1. TiReS4 (space group P-6m2), at 4 GPa: rev-vdW-DF2 mean density of states in a window of roughly ±0.2 eV centred on E$_F$ 0.753 states/eV per atom
2. rock salt barium sulphide, -1% uniaxial strain along [110]: AM05 elastic strain energy 0.589 meV/atom, axial stress under uniaxial loading (tensile positive) -0.581 GPa
3. InAlN2 (space group P3m1), -2% biaxial strain in the (11-20) plane: GGA-PBEsol (remark: without LO-TO splitting) highest Γ-point phonon frequency 734 cm⁻¹
4. In3Al5N8 (space group P3m1): GGA-PBEsol V/N 12.3 Å^3/atom
5. w-BN (space group P63mc), +2.4% uniaxial strain along [1-100], other dimensions held: GLLB-SC orientationally averaged effective hole mass (harmonic average) 0.657 mₑ
6. Ta3Mo2C5 (space group Immm), -1% biaxial strain in the (100) plane: r2SCAN+SOC calculated band gap 0.00 eV
7. cubic LaSnAlTiO$_6$ (space group F-43m, no. 216): GGA-PBE (remark: doubtful) orientationally averaged effective hole mass (harmonic average) 0.859 mₑ
8. rhombohedral Na$_2$SbNbO$_6$ (space group R-3, no. 148): r2SCAN+rVV10 heat of formation -2.29 eV per atom
9. Ga$_6$Se$_5$S, 2D form: r²SCAN (remark: doubtful) orientationally averaged effective hole mass (harmonic average) 3.319 mₑ
10. trigonal Pb$_2$SnZr$_3$O$_9$ (space group P-3m1, no. 164): GGA-PBEsol V/N 14.3 Å^3/atom
11. hexagonal Pt$_6$TiSi$_2$ (space group P-62m, no. 189): optB88-vdW mean density of states in a window of roughly ±0.2 eV centred on E$_F$ 0.259 states/eV per atom
12. gamma-Ge3N4 (space group Fd-3m): SevenNet-0 (machine-learned potential) V/N 10.3 Å^3/atom
13. rhombohedral ScZnAlO$_4$ (space group R3m, no. 160): AM05 calculated band gap 3.22 eV
14. tetragonal Sr$_2$TiN$_2$Br$_2$ (space group I4/mmm, no. 139): GGA-PBE heat of formation -1.57 eV per atom
15. monoclinic Ge$_3$Si$_3$N$_8$ (space group C2, no. 5): LDA (remark: doubtful: it includes the strain energy of another functional's geometry) heat of formation -0.85 eV per atom
16. In2Ga3As5 (space group I-4m2): MACE-MPA-0 (machine-learned potential) V/N 26.1 Å^3/atom
17. tetragonal Rb$_2$NaBiCl$_6$ (space group P4/mmm, no. 123): PET-OMAD-S+D3(BJ) (machine-learned potential) V/N 30.8 Å^3/atom
18. tetragonal HgBa$_2$CuO$_4$ (space group P4/mmm, no. 123), +1.5% biaxial strain in the (001) plane: LDA (remark: without LO-TO splitting) highest Γ-point phonon frequency 628 cm⁻¹
19. NbSe2, sheet, -0.5% biaxial strain in its plane: r²SCAN electron work function 5.70 eV
20. zinc blende cuprous bromide, +2% biaxial strain in the (111) plane, other dimensions held: GFN1-xTB (tight binding) calculated band gap 2.14 eV [experiment: unstrained CuBr (F-43m): band gap 3.08 eV]
21. rhombohedral PbGe$_4$Se$_3$Te$_2$ (space group R3m, no. 160): LDA V/N 24.1 Å^3/atom
22. monoclinic MgZn$_3$S$_2$Se$_2$ (space group Pm, no. 6), +2.4% shear strain between [001] and [100]: RPBE elastic strain energy 0.823 meV/atom, shearing stress 0.466 GPa
23. rhombohedral MgZnO$_2$ (space group R-3m, no. 166), +1% uniaxial strain along [0001]: PBEsol+D3 calculated band gap 2.36 eV [experiment: MgZnO2 (alloy, P63mc): band gap 4.5 eV (film)]
24. FeNiP6 (space group C2/m): GGA-PBE net magnetic moment μ 0.00 μ_B/atom